Calculated properties

Formula  Space group  Case  Functional  Remark  Result  experimental value
Be5Ir  F-43m  -  DFT-r2SCAN  -  modulus of rigidity (G) 133 GPa; Young modulus 322 GPa  -
Br6CdCs2Hg  Fm-3m  -  DFT-r2SCAN  -  cell volume per atom 35 Å3/atom  -
O5S2Sn2Sr3  I4/mmm  -  r2SCAN+rVV10  -  modulus of rigidity (G) 63 GPa; Young modulus 156 GPa  -
Ge2I2Te  R-3m  -  HSE06+D3  -  magnetic moment per atom 0.0 μB per atom  -
H3NiTi  Cmcm  -  DFT-r2SCAN  -  root-mean-square Fermi speed ⟨v_F²⟩^(1/2) 3.21 10⁵ m/s; plasma energy along the a direction 3.78 eV; ωp (E ∥ b) 3.24 eV; plasma frequency along the c axis 3.66 eV  -
AsGaSi4  P212121  -  a fit to the RPA's screening (on r2SCAN's bands)  -  screening parameter μ 1.19 Å⁻¹  -
zinc-blende ruthenium monocarbide  -  temperature: 300  DFT-r2SCAN  -  κL along the highest-κ direction at 300 K (r2SCAN, BTE) 133.99 W/(m K); average lattice thermal conductivity κL at 300 K without isotope scattering (Boltzmann transport equation, r2SCAN) 169.75 W/(m K); fractional four-phonon contribution to the inverse lifetime of heat-carrying phonons at 300 K from Boltzmann transport theory at the r2SCAN level 6.7 %; phonon mean free path at 50% cumulative lattice thermal conductivity at 300 K (BTE, r2SCAN) 206.5 nm; κ_lat along the a axis at 300 K from the phonon Boltzmann equation in r2SCAN 133.99 W/(m K); phonon thermal conductivity along b at 300 K from r²SCAN Boltzmann transport calculations 133.99 W/(m K)  -
Heusler LiNi2Sn  -  spin-orbit: if heavy  Ziman's formula (on r2SCAN's electron-phonon coupling, with PBEsol's spin-orbit correction)  -  phonon-limited TCR at 300 K (r2SCAN, including any SOC correction) 0.352 % per K  -
Be3GeTi2  P63/mmc  (20-21) surface plane  DFT-r2SCAN  -  surface energy σ 2.1 J/m²  -
sinoite (disilicon dinitride oxide)  -  -  DFT-r2SCAN  -  cell volume per atom 12 Å3/atom  volume = 11.82 Å³/atom (diffraction)
delafossite copper(I) aluminate  R-3m  element: Cu  r2SCAN, harmonic  -  RMS displacement of Cu along one axis at 298 K (r2SCAN) 0.086 angstrom  -
AsInSe2Zn2  Imm2  -  r2SCAN+rVV10  -  ρ_calc 5.43 g/cm3; cohesive energy Ec 3.04 eV per atom  -
HgSSeZn  R3m  -  HSE06+D3  -  cell volume per atom 23 Å3/atom  -
CuH4Y3  P4/mmm  -  MS2  -  magnetic moment per atom 0.0 μB per atom  -
Ge2InSbTe6  R3  temperature: 600, bands: hse06, carriers: holes, doping: 19  phonons at Γ and the response to a field (r2SCAN+rVV10)  -  static dielectric constant εs (AMSET input) 26.4; effective polar optical phonon energy ħω_po 15 meV  -
wurtsalt N2ZnZr  -  -  r2SCANh  -  low-frequency dielectric constant 34  -
trifluorosulfonium tetrafluoroborate ((SF3)(BF4))  P-4  (100) surface plane  r2SCAN+rVV10  -  ionization potential 9.5 eV  -
zirconium oxide sulfide (ZrOS)  R-3m  -  DFT-HSE06  -  E_f -2.6 eV per atom  -
rock-salt RbF  Fm-3m  -  DFT-r2SCAN  -  cell volume per atom 22 Å3/atom  volume = 22.43 Å³/atom (diffraction)
HLa2O2P  Cm  -  Meep, on r2SCAN+D4 with the gap of HSE06  -  wire-grid PER at 193 nm 39.2 dB; pass-axis transmittance of the wire grid at 193 nm 20 %  -
Mo2O  I41/amd  (001) surface  DFT-r2SCAN  -  surface energy σ 2.2 J/m²  -
BiF8NaO2Ti2  P1  -  r2SCANh  -  magnetic moment per atom 0.0 μB per atom  -
Ga2GeO5  C2/m  -  DFT-r2SCAN  -  B0 137 GPa  -
CuAl2O4  I41/amd  -  Boltzmann equation in r2SCAN+U  without scattering by spins  ratio of the largest to the smallest principal lattice thermal conductivity at 300 K in r2SCAN with a Hubbard U correction 1.1; lattice thermal conductivity along the least conductive direction at 300 K (r2SCAN+U) 5.99 W/(m K); κl,avg (300 K, phonon BTE, r2SCAN+U) 6.25 W/(m K)  -